hexagonal AlPdY
functional: r²SCAN
atomic volume: 19.8 Å3/atom

HgBrF (space group Pmmn)
functional: r2SCAN+D4
atomic volume: 23.9 Å3/atom

PdPtTe₂ (space group R3m)
functional: r2SCAN+rVV10
atomic volume: 22.8 Å3/atom

ReCo2Al3Ge2 (space group P-1)
functional: r²SCAN
atomic volume: 13.8 Å3/atom

LuZnCCl (space group P-3m1)
functional: r2SCAN+D4
atomic volume: 16.7 Å3/atom

B₂Hf₂HgTe (space group P3m1)
functional: LDA
atomic volume: 15.7 Å3/atom

Mo₃Ti₄Zn (space group P4/mmm)
functional: r²SCAN
atomic volume: 15.7 Å3/atom

AlGe₂Si₅ (space group P4̄m2), ISPIN = 1
functional: r²SCAN
atomic volume: 21.3 Å3/atom

V3CoSi4 (space group R3)
functional: GGA-PBEsol
atomic volume: 12.4 Å3/atom

I₃P₁₂Y (space group P1̄)
functional: r2SCAN+rVV10
atomic volume: 24.8 Å3/atom

K2MgCl4 (space group I4/mmm)
functional: r2SCAN+rVV10
atomic volume: 26.5 Å3/atom

BiF₆NaRb₂ (space group P2₁/c)
functional: r²SCAN
atomic volume: 18.1 Å3/atom
observed: BiF6NaRb2 (Fm-3m): volume = 18.24 Å³/atom (diffraction)

CoIrP (space group F-43m)
functional: r²SCAN
atomic volume: 12.8 Å3/atom

AsILa₄O₄ (space group Cmmm)
functional: r2SCAN+rVV10
atomic volume: 21.5 Å3/atom

BiF₆K (space group P4₂/mcm)
functional: r²SCAN
atomic volume: 17.6 Å3/atom
observed: BiF6K (P-4c2): volume = 17.33 Å³/atom (diffraction)

Au₃Ba₂Na (space group P3̄m1)
functional: r²SCAN
atomic volume: 29.5 Å3/atom

C₂Mo₃ (space group Immm)
functional: r2SCAN+rVV10
atomic volume: 11.6 Å3/atom

ReZr₂ (space group I4/mmm)
functional: r²SCAN
atomic volume: 20.0 Å3/atom

BrIN₂Ti₂ (space group P2₁/m)
functional: r2SCAN+D4
atomic volume: 20.0 Å3/atom

chalcopyrite CuFeS₂
functional: r2SCAN+rVV10
atomic volume: 17.8 Å3/atom
observed: volume = 18.22 Å³/atom (diffraction)

Al₆PSi (space group Fm3̄m)
functional: r²SCAN
atomic volume: 15.5 Å3/atom

Hg₂Se₄Si (space group I4̄)
functional: r2SCAN+rVV10
atomic volume: 25.8 Å3/atom

AuCsHg₃Sr (space group P3m1)
functional: GGA-PBEsol
atomic volume: 31.9 Å3/atom

AgCl₂Cs (space group R3̄m)
functional: r²SCAN
atomic volume: 29.6 Å3/atom
observed: AgCl2Cs (Cmcm): volume = 29.84 Å³/atom (diffraction)

AgHg₃ITe₃ (space group Amm2)
functional: r²SCAN
atomic volume: 35.7 Å3/atom

Ba3GeSeS4 (space group R3m)
functional: rev-vdW-DF2
atomic volume: 29.6 Å3/atom

MgMo₃S₄ (space group P1)
functional: r²SCAN
atomic volume: 18.1 Å3/atom

O₆SnTeZn (space group P312)
functional: GGA-PBE
atomic volume: 12.2 Å3/atom

Hf5H3 (space group R-3m)
functional: GGA-PBEsol
atomic volume: 14.4 Å3/atom

Co₂CsS₆Ta (space group P3̄1m)
functional: r²SCAN
atomic volume: 24.5 Å3/atom

Cl₃Cs₄SbZn (space group Pmn2₁)
functional: HSE
atomic volume: 41.9 Å3/atom

NiAs-type MoN (space group P63/mmc)
functional: r²SCAN
atomic volume: 10.0 Å3/atom
observed: MoN (P63mc): volume = 10.01 Å³/atom (diffraction)